crystal  symmetry  system  theory  remark  net magnetic moment [μB/atom]  lab value
Cd2EuSb2  P-3m1  (0001) surface plane, t_film = 22.3 Å  DFT-HSE06  -  1.40  -
Pd6MnCoPt2Ni14  Fmm2  -  DFT-r2SCAN  -  0.82  -
Co2Cu5  Immm  (100) surface, 3.7 Å film  DFT-r2SCAN  -  0.56  -
Al3MnSc3Si2  P-62m  (10-10) surface plane, t_film = 17.1 Å  DFT-r2SCAN  not the ground state  0.27  -
F8FeSb2  C2/m  -  r2SCAN+rVV10  -  0.36  -
Au2Ho  I4/mmm  (001) surface plane, t_film = 9.0 Å  PBEsol+SOC  -  1.14  -
AlMnSi  I4mm  (110) surface plane, t_film = 6.4 Å  rVV10  -  0.44  -
GePtSi2Zr2  -  film with its surfaces parallel to the (100) planes, roughly 8 angstroms thick, using the ordered phase's crystallographic axes, outermost germanium atoms replaced by titanium  DFT-PBEsol  -  0.13  -
Ga5Mn2  P4/mbm  (100) surface plane, t_film = 4.3 Å  DFT (LDA)  -  0.51  -
dittmarite-type H2KMnO5P  -  (100) surface plane, t_film = 5.7 Å  LDA+U  not the ground state  0.50  -
HfNb2Ta2  -  film with its surfaces parallel to the (0001) planes, roughly 10 angstroms thick, using the ordered phase's crystallographic axes, outermost tantalum atoms replaced by vanadium  LDA+SOC  -  0.25  -
FePt5  P-62m  (10-10) surface, 16.5 Å film  DFT-PBEsol  -  0.77  -
Cu3Nb2O8  P-1  (001) surface plane, t_film = 5.8 Å  DFT-r2SCAN  not the ground state  0.23  -
K3NiO2  P42/mnm  (100) surface plane, t_film = 6.0 Å  DFT-PBEsol  -  0.17  -
CoIr4  R-3m  (0001) surface plane, t_film = 10.8 Å  DFT-PBEsol  -  0.33  -
Co2FeGa  Fm-3m  -  DFT (LDA)  -  1.23  saturation moment per atom 1.26 μB
CoCu2  I4/mmm  (001) surface plane, t_film = 5.5 Å  DFT-PBEsol  -  0.54  -
AlCo3Mn2  Cmmm  (010) surface plane, t_film = 17.8 Å  DFT-HSE06  -  1.80  -
Pt2Pd3Zn2  -  (100) film, about 13 Å thick (on the ordered crystal's own axes), with Ni for the outermost Pd  vdW-DF-cx  -  0.09  -
FeIrLaSi2  I-4m2  (100) surface plane, t_film = 12.2 Å  BLYP  doubtful  0.17  -
O7Ti2V2  P-1  -  PBEsol+U  -  0.36  -
CaMnIrGe2  I-4m2  (100) surface, 8.0 Å film  DFT-HSE06  -  0.75  -
Fe4Rh5Zn  P4/mmm  -  WC  -  1.72  -
Al4CoRh5  -  film with its surfaces parallel to the (110) planes, thickness of about 8 Å, with substitution of the outermost Al by Ni  DFT-r2SCAN  -  0.71  -
Fe6BSiGe  P-6  -  DFT-HSE06  -  1.60  -
Co2Sb2Sr  I4/mmm  (101) surface plane, t_film = 12.0 Å  HISS  -  0.77  -
InPu2Rh2  P4/mbm  (100) surface plane, t_film = 3.7 Å  DFT-PBEsol  -  2.12  -
MnO6Pd2  P-31m  -  TASK  -  0.33  -
AgCrSrTe3  P21/m  -  BEEF-vdW  -  0.50  -
MnRuSnTi  F-43m  -  PBEsol+SOC  -  0.23  -
Mn2NbS6  C2/m  free-standing 2D crystal, 1L  rVV10  -  0.58  -
Ag2Br6MnSn  R-3  -  DFT-PBEsol  -  0.50  -